With HSE12, we obtain for Sc2AsTe(11-20) surface (space group P6_3/mmc) (3.9 Å film) a density of states within about 0.4 eV of the Fermi energy of 0.420 states/eV per atom.

Calculations on a neutral vacancy on the platinum sublattice in Ni4PtFe3 (space group Pmmm) (32-atom cell) with r2SCAN yield a density of states within about 0.4 eV of the Fermi energy of 0.692 states/eV per atom, a near-EF spin polarization of -57.20 %, a total magnetic moment per cell of 48.29 μB and a maximum spin magnetic moment on a single atom of 3.242 μB.

Calculations on an arsenic dopant on a selenium site (site 2 of 2) in a sheet of Mo2SSe2Te (1 in 12) with PBEsol (remark: doubtful) yield a work function of 4.78 eV.

Calculations on a boron dopant on a gallium site in hexagonal GaInO3 (space group P6_3/mmc) (1 in 6) with PBEsol yield a lattice parameter along the a axis of 3.270 Å, a length of lattice vector c of 12.20 Å, a ⟨d⟩ from the doped site to its 5 NNs of 1.755 Å and a volumetric strain based on volume per atom of -2.435 %.

Calculations on YPd3S4 (space group Pm-3n) with r2SCAN+D3(BJ) yield a density of states within about 0.4 eV of the Fermi energy of 0.272 states/eV per atom.

Calculations on a sulfur dopant on a selenium site (site 1 of 3) in Zr4MgSe8 (space group C2/m) (1 in 16) with MS0 yield a density of states within about 0.4 eV of the Fermi energy of 0.389 states/eV per atom.

With PET-MAD-S 1.6 (machine-learned potential), we obtain for a neutral nitrogen interstitial in Nb2Ti5HfN8 (space group I4/mmm) (32-atom cell, from the pure elements) a ΔEf of 3.77 eV.

With OFR2, we obtain for a rhenium dopant on a tungsten site (site 1 of 3) in Rh5W3 (space group Amm2) (1 in 12) (remark: doubtful: it includes the strain energy of another functional's geometry) a substitution energy of 0.26 eV.

With LDA, we obtain for Cu2Au8Mn (space group C2/m) a density of states within about 0.4 eV of the Fermi energy of 0.316 states/eV per atom, a near-EF spin polarization of -9.58 % and a maximum spin magnetic moment on a single atom of 3.894 μB.

Calculations on a neutral Hf vacancy in HfNi9Si2 (space group P4/mmm) (48-atom cell) with MVS yield a density of states within about 0.4 eV of the Fermi energy of 0.828 states/eV per atom.

Calculations on a zirconium dopant on a vanadium site in Cr3Si-type V3As (1 in 24) with vdW-DF3-opt1 yield a substitution energy of 1.15 eV.

Calculations on Cd substituting for Zn in Mg2ScZn (space group P4mm) (1 in 8) with r2SCAN yield a substitution energy of 0.20 eV.

With r2SCAN+SOC, we obtain for MoYN3(100) surface (space group Ama2) (11.2 Å film) an E_vac − E_CBM of 2.88 eV.

Calculations on Ir3Ba2O8(110) surface (space group C2/m) (16.7 Å film) with PBEsol yield a work function of 3.54 eV.

Calculations on a 2D sheet of NbMoVS6 (space group Cm) (1 layer) with rVV10 yield an ionisation energy of 5.99 eV.

With r2SCAN+D3(BJ), we obtain for a 2D sheet of PtSn4S9Se (space group Cm) (2 layers) (remark: doubtful) an E_vac − E_CBM of 5.06 eV.

Calculations on GaInS2(100) surface (space group P2_1/m) (12.7 Å film) with TASK yield a computed bandgap energy of 2.05 eV.

With SevenNet-l3i5 (machine-learned potential), we obtain for a phosphorus dopant on a germanium site in GeSi4 (space group I4_1/amd) (1 in 10) a substitution energy of 0.20 eV.

Calculations on Ga2Ti6N (space group P4/mmm) with r2SCAN yield a lattice parameter along the a axis of 4.076 Å and a length of lattice vector c of 8.009 Å.

With LDA, we obtain for barite-type TlO4Cl(001) surface (7.5 Å film) an E_vac − E_CBM of 2.98 eV.

Calculations on CuHf2Ge2 (space group C2/m) with PBEsol yield a θD from the mean sound velocity of 341.5 K.

Calculations on Se substituting for O (site 1 of 2) in 9R-BaRuO3 (space group R-3m) (1 in 18) with r2SCAN yield a density of states within about 0.4 eV of the Fermi energy of 0.581 states/eV per atom.

With HSE06, we obtain for Cd substituting for Ag (site 1 of 2) in Ag2HgGeTe4 (space group I-4) (1 in 8) (remark: doubtful: it includes the strain energy of another functional's geometry) a substitution energy of 0.07 eV.

Calculations on ZnAuCa4 (space group P4/mmm) with r2SCAN+D3(BJ) yield a density of states within about 0.4 eV of the Fermi energy of 0.750 states/eV per atom.

With r2SCAN, we obtain for SnMo4V (space group Cmmm) a ΔEf of 0.09 eV atom⁻¹.

With HSE06, we obtain for Pd8Si2S(110) surface (space group C2/m) (7.6 Å film) a computed bandgap energy of 0.00 eV.

Calculations on BiBaS2F(100) surface (space group P4/nmm) (10.3 Å film) with HSE06 yield a computed minimum vertical band gap of 0.664 eV.

Calculations on a neutral vacancy on the lanthanum sublattice in CoLa2CaO6 (space group R-3) (30-atom cell) with r2SCAN (remark: doubtful: the run may have ended in a false, metastable or unconverged electronic or spin state) yield a density of states within about 0.4 eV of the Fermi energy of 0.311 states/eV per atom, a near-EF spin polarization of -98.33 % and a maximum spin magnetic moment on a single atom of 1.450 μB.

With HSE06, we obtain for a selenium dopant on a nitrogen site (next to 2 P) in Mg2PN3 (space group Cmc2_1) (1 in 18) a computed widest band gap in the vicinity of the Fermi level of 2.887 eV, a computed E_LUMO − E_HOMO of 1.051 eV, a total magnetic moment per cell of 1 μB and a maximum spin magnetic moment on a single atom of 0.090 μB. When undoped Mg2PN3 (Cmc21) is measured, the band gap is 5.3 eV (powder, N K-edge X-ray emission and absorption spectroscopy).

Calculations on the (010) surface of ScHfGe4 (space group Amm2) (11.4 Å film) with HSE06 (remark: doubtful: it includes the strain energy of another functional's geometry) yield a surface energy per unit area of 1.68 J m-2.

Calculations on the (100) surface of Mg3Rh2Zn4 (space group C2/m) (16.6 Å film) with BLYP (remark: doubtful: it includes the strain energy of another functional's geometry) yield a surface energy per unit area of 1.12 J m-2.

With WC, we obtain for TaSi2C3 (space group Cmc2_1) a density of states within about 0.4 eV of the Fermi energy of 0.265 states/eV per atom.